## monazite-type LaAsO4 (#14)
DFT-r2SCAN results
magnetic moment per atom: 0.0 μ_B/atom

## UBa2Na2O2S4 (#2)
r²SCAN, of the electrons alone results
birefringence: 0.306
refractive index n: 2.185

## CsSnCl3 (R3c)
DFT-r2SCAN results
mass density: 3.36 g/cc
cohesive energy per atom: 3.22 eV atom⁻¹
observed: CsSnCl3 (monoclinic, P21/c): density = 3.45 g/cm³ (single crystal, directly measured density)

## SnNa2I4 (#2), gap: HSE06, wavelength: 589, thickness: 500
r²SCAN with independent particles and HSE06's gap, at 589 nm results
refractive index at 589 nm (for photon energies below the direct gap): 2.45
birefringence Δn at 589 nm for a photon energy below the direct gap: 0.506

## Pb2GaK (#123)
r²SCAN+rVV10 results
ΔH_f: -0.1 eV atom⁻¹

## Sc2Ba3O6 (#139)
DFT-r2SCAN results
mass density: 5.39 g/cc
energy above the convex hull of competing phases: -11 meV per atom
cohesive energy per atom: 6.16 eV atom⁻¹

## Ni2Po2Br (#166)
DFT-r2SCAN results
volume: 23 Å3/atom

## CuLaSb2 (#129)
DFT-r2SCAN results
volume: 25 Å3/atom

## CsAlSbI7 (P3m1)
r²SCAN+rVV10 results
volume: 44 Å3/atom

## beta-PtO2 (#58)
DFT-HSE06 results
calculated band gap: 2.0 eV
observed: PtO2 (P-3m1): band gap = 1.3 eV (film, optical)

## Tc2SrSi2 (#139)
DFT-r2SCAN results
largest atomic magnetic moment: 0.77 Bohr magnetons
net magnetization: 0.00 T
magnitude of the spin polarisation of the Fermi-level density of states: 0.0 %
energy gain of the FM state over the most stable alternative spin configuration: -9 meV per magnetic atom

## CaSiBr (#187)
r²SCAN+rVV10 results
mass density: 2.99 g/cc
cohesive energy per atom: 4.10 eV atom⁻¹
N(E_F): 0.228 per eV per atom

## NbKO2F2 (#11), gap: HSE06, wavelength: 589, thickness: 500
an independent-particle absorption spectrum (r²SCAN+rVV10, shifted to HSE06's gap) results
V_d: 38.4

## Bi2HgAu3 (#187)
DFT-r2SCAN results
ΔH_f: 0.0 eV atom⁻¹

## NiPbF8 (#2)
r²SCAN+rVV10 results
magnetic moment per atom: 0.0 μ_B/atom

## V2Tl2Cs2O7 (#164)
DFT-HSE06 results
calculated band gap: 3.5 eV